Relaxed structures from a DFT study of interstitial Zn in GaN (P63mc); neutral

They can include metastable forms, forms that only their symmetry keeps from distorting, and reference structures, such as a clean host or a free molecule. Many lattices were held, and may come from another functional.

A supercell with the defect (36 Ga, 36 N and 1 Zn atoms), relaxed in r2SCAN:
73
Lattice="9.567 0 0 4.7835 8.2853 0 0 0 10.3854" pbc="T T T"
Zn 9.566 0.458 1.379
N 3.197 1.856 1.936
N 6.364 1.856 1.936
N 4.781 4.601 1.946
N 7.982 4.59 1.942
N 11.146 4.59 1.942
N 9.564 7.365 1.947
N 6.371 7.399 1.963
N 12.758 7.399 1.963
Ga 4.781 0.924 2.569
Ga 3.182 3.694 2.585
Ga 6.379 3.694 2.585
Ga 4.781 6.389 2.635
Ga 7.982 6.43 2.584
Ga 11.147 6.429 2.584
Ga 9.564 3.707 2.676
Ga 1.784 0.956 2.843
Ga 7.777 0.956 2.844
N 9.564 1.81 2.834
N 4.786 0.923 4.516
N 3.194 3.698 4.536
N 6.379 3.698 4.536
N 7.982 6.444 4.531
N 11.158 6.444 4.531
N 9.57 3.788 4.633
N 4.787 6.448 4.558
N 1.714 0.88 4.731
N 7.859 0.88 4.731
Ga 9.57 1.856 5.019
Ga 3.264 1.88 5.232
Ga 6.308 1.88 5.232
Ga 4.786 4.605 5.199
Ga 7.963 4.626 5.213
Ga 11.176 4.627 5.213
Ga 6.404 7.318 5.217
Ga 12.736 7.318 5.217
Ga 9.57 7.373 5.181
N 9.564 1.834 7.058
N 3.243 1.879 7.139
N 6.319 1.879 7.139
N 4.781 4.603 7.145
N 6.382 7.314 7.14
N 12.748 7.314 7.14
N 9.564 7.369 7.142
N 7.951 4.606 7.154
N 11.177 4.607 7.155
Ga 1.629 0.915 7.611
Ga 7.932 0.915 7.61
Ga 9.564 3.672 7.698
Ga 4.781 0.92 7.817
Ga 3.195 3.692 7.802
Ga 6.367 3.692 7.802
Ga 4.781 6.435 7.779
Ga 7.98 6.436 7.795
Ga 11.149 6.436 7.795
N 1.726 0.899 9.513
N 7.845 0.899 9.512
N 9.57 3.682 9.666
N 4.786 6.438 9.728
N 7.99 6.424 9.749
N 11.15 6.424 9.749
N 4.786 0.92 9.766
N 3.196 3.69 9.754
N 6.376 3.69 9.754
Ga 9.569 1.788 10.012
Ga 3.176 1.837 10.342
Ga 6.395 1.837 10.342
Ga 6.402 7.396 10.285
Ga 12.737 7.396 10.285
Ga 4.786 4.612 10.376
Ga 7.99 4.578 10.368
Ga 11.149 4.578 10.368
Ga 9.57 7.365 10.378

A supercell with the defect (96 Ga, 96 N and 1 Zn atoms), relaxed in r2SCAN:
193
Lattice="12.756 0 0 6.378 11.047 0 0 0 15.5782" pbc="T T T"
Zn 12.756 0.454 1.397
N 3.213 1.853 1.948
N 6.377 1.854 1.947
N 9.541 1.854 1.948
N 6.378 7.36 1.949
N 15.945 7.366 1.95
N 4.782 4.608 1.952
N 7.973 4.608 1.952
N 11.171 4.586 1.955
N 14.34 4.586 1.954
N 9.567 7.366 1.95
N 12.755 7.36 1.953
N 11.161 10.131 1.952
N 14.35 10.131 1.952
N 7.964 10.162 1.975
N 17.548 10.163 1.972
Ga 4.808 0.926 2.595
Ga 7.946 0.926 2.594
Ga 3.192 3.696 2.603
Ga 6.377 3.691 2.594
Ga 9.563 3.696 2.603
Ga 4.778 6.442 2.593
Ga 7.977 6.442 2.593
Ga 11.163 6.437 2.593
Ga 14.348 6.437 2.593
Ga 9.579 9.199 2.598
Ga 12.755 9.2 2.591
Ga 15.933 9.2 2.597
Ga 12.755 3.708 2.691
Ga 6.378 9.147 2.657
N 12.755 1.809 2.847
Ga 1.793 0.962 2.859
Ga 10.962 0.963 2.858
N 6.379 3.69 4.548
N 4.786 6.451 4.548
N 7.972 6.451 4.548
N 11.155 6.456 4.547
N 14.358 6.456 4.547
N 12.756 9.206 4.545
N 15.938 9.196 4.55
N 4.8 0.925 4.551
N 7.957 0.925 4.551
N 3.193 3.685 4.563
N 9.565 3.685 4.563
N 6.378 9.209 4.589
N 9.575 9.196 4.551
N 1.715 0.879 4.747
N 11.042 0.879 4.746
N 12.757 3.791 4.65
Ga 12.756 1.854 5.052
Ga 6.379 1.849 5.193
Ga 4.789 4.612 5.192
Ga 7.969 4.612 5.192
Ga 11.148 4.632 5.23
Ga 14.366 4.632 5.23
Ga 6.379 7.354 5.207
Ga 9.571 7.363 5.194
Ga 12.757 7.364 5.187
Ga 15.942 7.363 5.193
Ga 11.166 10.128 5.19
Ga 14.347 10.128 5.19
Ga 3.259 1.867 5.281
Ga 9.498 1.867 5.281
Ga 7.998 10.088 5.257
Ga 17.515 10.088 5.256
N 6.377 1.847 7.145
N 12.755 1.842 7.101
N 4.791 4.61 7.145
N 7.964 4.61 7.145
N 9.568 7.362 7.147
N 12.756 7.365 7.144
N 15.943 7.362 7.147
N 11.164 10.126 7.144
N 14.347 10.126 7.143
N 3.216 1.859 7.208
N 9.538 1.858 7.208
N 11.146 4.614 7.173
N 14.365 4.614 7.173
N 6.378 7.356 7.152
N 7.976 10.104 7.191
N 17.534 10.103 7.191
Ga 1.584 0.929 7.755
Ga 4.8 0.914 7.801
Ga 7.954 0.914 7.801
Ga 11.17 0.929 7.755
Ga 3.2 3.704 7.804
Ga 6.378 3.686 7.791
Ga 9.555 3.704 7.804
Ga 12.755 3.672 7.755
Ga 4.781 6.445 7.792
Ga 7.974 6.445 7.793
Ga 11.163 6.45 7.797
Ga 14.348 6.45 7.797
Ga 6.377 9.189 7.801
Ga 9.581 9.197 7.798
Ga 12.755 9.203 7.787
Ga 15.93 9.197 7.797
N 1.602 0.92 9.721
N 4.802 0.911 9.742
N 7.956 0.911 9.742
N 11.155 0.92 9.721
N 3.199 3.702 9.743
N 6.379 3.684 9.747
N 9.559 3.701 9.743
N 12.757 3.689 9.721
N 4.782 6.446 9.745
N 7.975 6.446 9.745
N 11.165 6.451 9.748
N 14.348 6.451 9.748
N 6.379 9.192 9.739
N 9.585 9.197 9.743
N 12.757 9.203 9.743
N 15.929 9.197 9.743
Ga 12.757 1.844 10.334
Ga 3.208 1.852 10.332
Ga 9.55 1.851 10.332
Ga 7.979 10.115 10.338
Ga 17.535 10.115 10.338
Ga 6.379 1.844 10.393
Ga 4.788 4.609 10.392
Ga 7.969 4.608 10.392
Ga 11.162 4.606 10.365
Ga 14.351 4.606 10.365
Ga 6.379 7.359 10.384
Ga 9.57 7.361 10.389
Ga 12.757 7.366 10.39
Ga 15.943 7.361 10.389
Ga 11.168 10.125 10.388
Ga 14.345 10.125 10.387
N 6.377 1.845 12.344
N 12.755 1.834 12.29
N 3.231 1.865 12.268
N 9.523 1.864 12.268
N 4.787 4.608 12.344
N 7.967 4.608 12.344
N 11.153 4.604 12.319
N 14.357 4.604 12.319
N 6.377 7.354 12.335
N 9.57 7.356 12.343
N 12.755 7.361 12.346
N 15.941 7.357 12.343
N 7.979 10.093 12.282
N 11.164 10.126 12.342
N 14.346 10.126 12.342
N 17.531 10.094 12.283
Ga 1.647 0.906 12.823
Ga 11.107 0.907 12.823
Ga 12.755 3.69 12.914
Ga 6.377 9.204 12.936
Ga 4.783 0.925 12.973
Ga 7.971 0.925 12.973
Ga 3.191 3.68 12.963
Ga 6.377 3.685 12.982
Ga 9.563 3.68 12.963
Ga 4.783 6.445 12.981
Ga 7.971 6.445 12.981
Ga 11.162 6.436 12.981
Ga 14.348 6.436 12.981
Ga 9.57 9.2 12.965
Ga 12.755 9.203 12.984
Ga 15.94 9.2 12.964
N 1.731 0.899 14.717
N 11.028 0.901 14.719
N 4.798 0.922 14.933
N 7.959 0.922 14.933
N 3.193 3.683 14.927
N 6.378 3.689 14.939
N 9.563 3.683 14.927
N 12.756 3.682 14.872
N 4.785 6.447 14.938
N 7.972 6.446 14.938
N 11.165 6.427 14.939
N 14.348 6.426 14.94
N 6.378 9.201 14.898
N 9.579 9.192 14.928
N 12.756 9.198 14.94
N 15.934 9.192 14.928
Ga 12.759 1.786 15.223
Ga 3.189 1.835 15.542
Ga 9.568 1.835 15.542
Ga 7.991 10.154 15.485
Ga 17.521 10.154 15.483
Ga 6.379 1.846 15.567
Ga 4.782 4.605 15.571
Ga 7.975 4.605 15.571
Ga 11.17 4.577 15.571
Ga 14.343 4.577 15.57
Ga 6.379 7.373 15.562
Ga 9.572 7.356 15.57
Ga 12.757 7.354 15.573
Ga 15.941 7.356 15.57
Ga 11.165 10.13 15.567
Ga 14.347 10.13 15.567

A supercell with the defect (36 Ga, 36 N and 1 Zn atoms), relaxed in HSE06 with r2SCAN's correction to the forces for the k-mesh:
73
Lattice="9.5511 0 0 4.7755 8.2715 0 0 0 10.3603" pbc="T T T"
Zn 9.55 0.455 1.382
N 3.191 1.853 1.935
N 6.354 1.853 1.935
N 4.773 4.595 1.942
N 7.969 4.582 1.938
N 11.127 4.582 1.938
N 9.548 7.353 1.942
N 6.36 7.39 1.959
N 12.737 7.39 1.959
Ga 4.773 0.923 2.562
Ga 3.178 3.689 2.578
Ga 6.368 3.689 2.577
Ga 4.773 6.379 2.628
Ga 7.969 6.42 2.576
Ga 11.128 6.419 2.576
Ga 9.548 3.698 2.67
Ga 1.783 0.96 2.844
Ga 7.762 0.959 2.844
N 9.548 1.806 2.836
N 4.778 0.922 4.506
N 3.189 3.693 4.525
N 6.367 3.692 4.525
N 4.779 6.438 4.547
N 7.968 6.434 4.519
N 11.14 6.434 4.519
N 9.554 3.783 4.624
N 1.713 0.879 4.724
N 7.844 0.879 4.724
Ga 9.553 1.854 5.007
Ga 3.259 1.877 5.22
Ga 6.296 1.877 5.22
Ga 4.778 4.599 5.186
Ga 7.95 4.618 5.198
Ga 11.158 4.619 5.198
Ga 6.393 7.306 5.204
Ga 12.715 7.306 5.204
Ga 9.554 7.361 5.167
N 9.548 1.831 7.046
N 3.238 1.876 7.122
N 6.307 1.876 7.122
N 4.773 4.596 7.129
N 7.937 4.598 7.136
N 11.159 4.599 7.136
N 6.372 7.301 7.122
N 12.726 7.301 7.122
N 9.549 7.357 7.124
Ga 1.628 0.913 7.591
Ga 7.918 0.913 7.591
Ga 9.549 3.668 7.677
Ga 4.773 0.919 7.798
Ga 3.189 3.686 7.782
Ga 6.357 3.685 7.782
Ga 4.774 6.425 7.759
Ga 7.968 6.424 7.773
Ga 11.13 6.425 7.774
N 1.726 0.894 9.488
N 7.829 0.894 9.487
N 9.554 3.676 9.64
N 4.778 0.918 9.744
N 3.191 3.684 9.731
N 6.365 3.683 9.731
N 4.779 6.43 9.708
N 7.979 6.411 9.725
N 11.129 6.411 9.725
Ga 9.553 1.784 9.982
Ga 3.17 1.832 10.316
Ga 6.385 1.832 10.316
Ga 4.778 4.605 10.35
Ga 7.978 4.568 10.341
Ga 11.129 4.568 10.341
Ga 6.397 7.381 10.255
Ga 12.71 7.382 10.255
Ga 9.553 7.352 10.35

A supercell with the defect (36 Ga, 36 N and 1 Zn atoms), relaxed in PBEsol with r2SCAN's correction to the forces for the k-mesh:
73
Lattice="9.5416 0 0 4.7708 8.2633 0 0 0 10.3637" pbc="T T T"
Zn 9.541 0.449 1.368
N 3.189 1.851 1.931
N 6.346 1.851 1.931
N 4.768 4.587 1.94
N 7.961 4.577 1.936
N 11.117 4.577 1.936
N 9.539 7.344 1.942
N 6.358 7.374 1.962
N 12.719 7.374 1.961
Ga 4.768 0.92 2.563
Ga 3.174 3.684 2.58
Ga 6.362 3.684 2.58
Ga 4.768 6.371 2.629
Ga 7.963 6.41 2.582
Ga 11.114 6.41 2.582
Ga 9.538 3.697 2.665
Ga 1.781 0.951 2.836
Ga 7.753 0.951 2.836
N 9.538 1.805 2.818
N 4.773 0.919 4.505
N 3.185 3.689 4.525
N 6.362 3.689 4.525
N 4.774 6.431 4.548
N 7.962 6.426 4.523
N 11.128 6.427 4.523
N 9.545 3.777 4.62
N 1.707 0.879 4.721
N 7.84 0.879 4.721
Ga 9.544 1.853 5.011
Ga 3.256 1.876 5.22
Ga 6.29 1.875 5.221
Ga 4.773 4.593 5.189
Ga 7.942 4.613 5.202
Ga 11.147 4.614 5.202
Ga 6.386 7.298 5.205
Ga 12.703 7.298 5.205
Ga 9.545 7.354 5.173
N 9.539 1.83 7.045
N 3.234 1.874 7.124
N 6.302 1.873 7.125
N 4.768 4.59 7.129
N 7.929 4.594 7.139
N 11.147 4.595 7.139
N 6.364 7.295 7.124
N 12.715 7.295 7.124
N 9.539 7.35 7.128
Ga 1.625 0.912 7.595
Ga 7.911 0.912 7.596
Ga 9.538 3.666 7.681
Ga 4.768 0.918 7.803
Ga 3.186 3.682 7.787
Ga 6.349 3.682 7.786
Ga 4.769 6.417 7.763
Ga 7.959 6.42 7.779
Ga 11.12 6.421 7.779
N 1.716 0.899 9.497
N 7.831 0.9 9.497
N 9.545 3.681 9.646
N 4.773 0.918 9.747
N 3.188 3.68 9.734
N 6.36 3.68 9.734
N 4.774 6.418 9.708
N 7.968 6.41 9.728
N 11.121 6.41 9.728
Ga 9.545 1.795 9.985
Ga 3.167 1.832 10.323
Ga 6.379 1.832 10.323
Ga 7.967 4.569 10.347
Ga 11.122 4.569 10.347
Ga 6.384 7.375 10.268
Ga 12.705 7.375 10.268
Ga 4.774 4.598 10.355
Ga 9.544 7.346 10.357
